AsGa$_2$P (P3m1), on the lattice of Al2PAs by PET-OMat-S (machine-learned potential) => Hill-averaged shear modulus G$_H$ 41.84 GPa, VRH Young's modulus 104.2 GPa, elastic stiffness constant C$_{11}$ 127.2 GPa, elastic stiffness constant C$_{12}$ 45.57 GPa, elastic stiffness constant C$_{13}$ 28.16 GPa, elastic stiffness constant C$_{33}$ 154.3 GPa
SiSn (Pmma) by DFT (LDA) (remark: doubtful) => Hill-averaged shear modulus G$_H$ 34.15 GPa, VRH Young's modulus 86.68 GPa, polycrystalline Poisson's ratio ν (Hill average) 0.269, Vickers hardness predicted by an empirical model 5.156 GPa, aggregate compressional wave velocity V$_P$ 4.841 km/s, polycrystalline shear wave velocity 2.720 km/s
Pd3Cu (Cmmm) by EAM (force field) => Hill-averaged shear modulus G$_H$ 49.79 GPa, VRH Young's modulus 136.7 GPa, polycrystalline Poisson's ratio ν (Hill average) 0.373, aggregate compressional wave velocity V$_P$ 4.678 km/s, polycrystalline shear wave velocity 2.105 km/s, Θ$_D$ (elastic) 292.3 K
ClCu (Fm-3m) by GFN1-xTB (tight binding) => Hill-averaged shear modulus G$_H$ 25.37 GPa, VRH Young's modulus 69.22 GPa, elastic stiffness constant C$_{11}$ 140.4 GPa, elastic stiffness constant C$_{12}$ 57.28 GPa, elastic stiffness constant C$_{44}$ 18.03 GPa [experimental value: ClCu (F-43m): shear modulus 8.9 GPa, Young's modulus 24.8 GPa]
GaLi$_3$PbTe$_4$ (P-43m) by DFT-PBEsol => Hill-averaged shear modulus G$_H$ 8.37 GPa, VRH Young's modulus 23.16 GPa, elastic stiffness constant C$_{11}$ 43.82 GPa, elastic stiffness constant C$_{12}$ 27.37 GPa, elastic stiffness constant C$_{44}$ 8.48 GPa
rock-salt NZr by MACE-MPA-0 (machine-learned potential) => Hill-averaged shear modulus G$_H$ 127.1 GPa, VRH Young's modulus 326.0 GPa, elastic stiffness constant C$_{11}$ 482.6 GPa, elastic stiffness constant C$_{12}$ 133.6 GPa, elastic stiffness constant C$_{44}$ 102.6 GPa, polycrystalline Poisson's ratio ν (Hill average) 0.283 [experimental value: shear modulus 153 GPa (rock salt, average shear modulus), Young's modulus 510 GPa (fcc), C11 471 GPa (295 K, neutron scattering), C12 88 GPa (rock salt), C44 138 GPa (rock salt), Poisson's ratio 0.25]
Cu2PtNiAl4 (P4/mmm) by MACE-MPA-0 (machine-learned potential) => Hill-averaged shear modulus G$_H$ 32.73 GPa, VRH Young's modulus 91.61 GPa, elastic stiffness constant C$_{11}$ 160.7 GPa, elastic stiffness constant C$_{12}$ 146.3 GPa, elastic stiffness constant C$_{13}$ 148.5 GPa, elastic stiffness constant C$_{33}$ 161.5 GPa
CdGe$_2$O$_6$Zn (R3) by MACE-MPA-0 (machine-learned potential) => Hill-averaged shear modulus G$_H$ 42.83 GPa, VRH Young's modulus 112.0 GPa, elastic stiffness constant C$_{11}$ 277.7 GPa, elastic stiffness constant C$_{12}$ 116.0 GPa, elastic stiffness constant C$_{13}$ 28.67 GPa, elastic stiffness constant C$_{33}$ 105.8 GPa
NiW3 (Fm-3m) by SevenNet-0 (machine-learned potential) => Hill-averaged shear modulus G$_H$ 42.99 GPa, VRH Young's modulus 122.9 GPa, elastic stiffness constant C$_{11}$ 303.5 GPa, elastic stiffness constant C$_{12}$ 281.8 GPa, elastic stiffness constant C$_{44}$ 97.24 GPa, polycrystalline Poisson's ratio ν (Hill average) 0.429
AsI$_4$Li (C2/m) by PET-OMAD-S+D3(BJ) (machine-learned potential) => Hill-averaged shear modulus G$_H$ 14.28 GPa, VRH Young's modulus 35.57 GPa, polycrystalline Poisson's ratio ν (Hill average) 0.246
Zr4Al2CO (P312) by MACE-MPA-0 (machine-learned potential) => Hill-averaged shear modulus G$_H$ 67.18 GPa, VRH Young's modulus 170.3 GPa, highest Gamma-point phonon wavenumber of the calculated cell 556.5 1/cm, total-energy difference E − E(ordered P-3m1) -30.56 meV per atom
Hg3ZnS3Se (Pm) by Stillinger-Weber (force field) => Hill-averaged shear modulus G$_H$ 25.46 GPa, VRH Young's modulus 67.98 GPa, polycrystalline Poisson's ratio ν (Hill average) 0.335, aggregate compressional wave velocity V$_P$ 3.793 km/s, polycrystalline shear wave velocity 1.890 km/s, Θ$_D$ (elastic) 217.3 K